First-principles data

Crystal	Symmetry	Case	Theory	Remark	Result	observed
SrPtH4	Immm, No. 71	-	r2SCAN	-	unit-cell parameter a 4.238 Å; b 4.932 Å; lattice parameter c 7.075 Å; density ρ 6.439 g/cc; ⟨dNN⟩ 1.810 Å; average distance from Pt to its 4 nearest neighbors 1.637 Å	-
TiPtGe	P63mc	-	PBEsol	-	lowest ω_opt(Γ) (< 0 if imaginary) 76.34 cm⁻¹; ρab (phonon-limited, 300 K) 48.98 μΩ·cm; phonon-limited resistivity along the c axis at room temperature 92.03 μΩ·cm; electron-phonon coupling strength λ 0.312; electron mean free path (EMFP) at room temperature 13.53 nm	TiPtGe (Pnma): resistivity = 1085 μΩ cm (polycrystal, 300 K, four-probe)
Sr2Ag	I4/mmm, No. 139	-	r2SCAN+D4	-	mean Fermi speed 4.298 10⁵ m/s	-
SrLa2Hg3	P4/mmm, No. 123	strained +3% in shear between [100] and [001]	r2SCAN	-	density of states N(E) averaged over approximately EF ± 0.2 eV 0.918 states/eV per atom; energy difference ΔE with respect to the unstrained lattice 1.832 meV per atom; τ_shear 0.673 GPa	-
Ni2AuGa	P4/mmm	+1.2% biaxial strain in the (001) plane	r2SCAN	-	calculated bandgap 0.00 eV	-
InGa3AlAs2Sb3	Cm, No. 8	under 4.5 GPa pressure	PET-MAD-S 1.6 (machine-learned potential)	without LO-TO splitting	highest Γ-point phonon frequency 356 cm⁻¹	-
Co2AlSi2	P-3m1, No. 164	(10-10) biaxial strain, ε = +0.75%	PBEsol	-	lowest ω_opt(Γ) (< 0 if imaginary) 208.8 cm⁻¹	-
LiGaTe2	R-3m, No. 166	-	r2SCAN	-	density of states N(E) averaged over approximately EF ± 0.2 eV 0.284 states/eV per atom; mean Fermi speed 4.182 10⁵ m/s; Drude plasma energy ħω_p averaged over directions 2.322 eV; basal-plane Drude plasma energy ħω_p 2.643 eV; c-axis Drude plasma frequency 1.485 eV; direction-averaged resistivity scaling figure of merit (ρ0λ) 41.10 10⁻¹⁶ Ω m²	-
In4AlPSb4	I-4m2	-	r2SCAN	-	V/N 32.0 Å³ per atom	-
SrCuAgGeS3Se	P1	at 2 GPa	HSE06	doubtful: this method may have relaxed the cell to another structure than the given one	calculated bandgap 1.71 eV	-
SnPbGe2Te6	P312, No. 149	(0001) biaxial strain, ε = +0.5%	mBEEF	-	calculated bandgap 0.00 eV	-
CoNiCu2	I-4m2	-	r2SCAN	without LO-TO splitting	highest Γ-point phonon frequency 276 cm⁻¹	-
SnSiC	P-3m1	-	AM05	-	density of states N(E) averaged over approximately EF ± 0.2 eV 0.128 states/eV per atom	-
AgCu2PS4	Pmn2_1, No. 31	-	r2SCAN	-	static dielectric constant ε0 9.6	-
ZrNbRe2	P4/mmm, No. 123	strained +1.12% in shear between [100] and [001]	PET-OMAD-S (machine-learned potential)	-	energy difference ΔE with respect to the unstrained lattice 0.463 meV per atom; τ_shear 0.818 GPa	-
W5MoN6	P-6m2, No. 187	-	MACE-MPA-0 (machine-learned potential)	-	G_VRH 211.7 GPa; E_VRH 553.7 GPa; second-order elastic constant C11 767.0 GPa; second-order elastic constant C12 398.2 GPa; second-order elastic constant C13 259.1 GPa; second-order elastic constant C33 957.1 GPa	-
In4SbPBi2	I-4, No. 82	(001) biaxial strain, ε = +1%	PBEsol	-	energy difference ΔE with respect to the unstrained lattice 1.129 meV per atom; ⟨σ∥⟩ (tension positive) 0.535 GPa	-
Li2TiO3	Cmmm, No. 65	-	PBEsol	-	V/N 9.1 Å³ per atom	Li2TiO3 (C2/c): volume = 8.86 Å³/atom (diffraction)
Mg2CdSe2Te	Cmc21	-1% uniaxial strain along [100]	DD-RSH-CAM+SOC	-	calculated bandgap 3.15 eV	-
HfIrRhSn	I-4m2, No. 119	-	SCAN+rVV10	-	density of states N(E) averaged over approximately EF ± 0.2 eV 0.235 states/eV per atom; mean Fermi speed 2.811 10⁵ m/s	-
Cs2GeF2Cl4	I4/mmm, No. 139	(001) biaxial strain, ε = +1%	r2SCAN+D3(BJ)-ATM	-	mean electronic dielectric constant ε∞ 2.424; n∞ (orientational average) 1.557; signed birefringence (nε − nω) -0.058	-
InAl2PBi2	P3m1, No. 156	-	HSE06	-	calculated bandgap 0.00 eV	-
Na4Ag2Br5Cl	Cmmm	-	HSE06	-	calculated bandgap 3.28 eV	-
TaNb3AsBi3	Pmm2, No. 25	-	PBEsol	without LO-TO splitting	highest Γ-point phonon frequency 239 cm⁻¹	-
Cd2ZnSeTe2	I-4m2, No. 119	strained +1.2% in shear between [001] and [100]	PET-OMat-S+D3(BJ) (machine-learned potential)	without LO-TO splitting	highest Γ-point phonon frequency 188 cm⁻¹	-
AgCuGa2Se4	I-42m	-	HSE06	-	E_f -0.58 eV per atom	-
Zr4AlGe	I422	-	HSE06	without LO-TO splitting	highest Γ-point phonon frequency 321 cm⁻¹	-
CuZnGe	F-43m, No. 216	with the lattice vectors of AuZnGe	HSE06	-	calculated bandgap 0.00 eV	-
TbMn2B2	I4/mmm, No. 139	-	HSE06	not the ground state	density of states N(E) averaged over approximately EF ± 0.2 eV 0.302 states/eV per atom; degree of spin polarisation around EF -3.10 %; highest spin magnetic moment among all atomic sites 5.965 μ_B	-
CoGe2	Pnnm	-	r2SCAN	-	density ρ 7.553 g/cc; ⟨dNN⟩ 2.363 Å; unit-cell parameter a 5.680 Å; b 5.758 Å; lattice parameter c 2.746 Å; shortest Co–X distance (X any atom) 2.363 Å	CoGe2 (face-centered orthorhombic): density = 7.5 g/cm³
Mg2Zn3O5	Cm, No. 8	with the lattice vectors of Cd2Zn3O5	r2SCAN0	-	calculated bandgap 3.96 eV	Zn0.6Mg0.4O (alloy, wurtzite, P63mc): optical gap = 4.35 eV (film, 298 K, approximate, excitonic absorption edge, barrier layers, optical transmittance)
NaKSe	R-3m, No. 166	-	r2SCAN	-	calculated bandgap 1.99 eV	-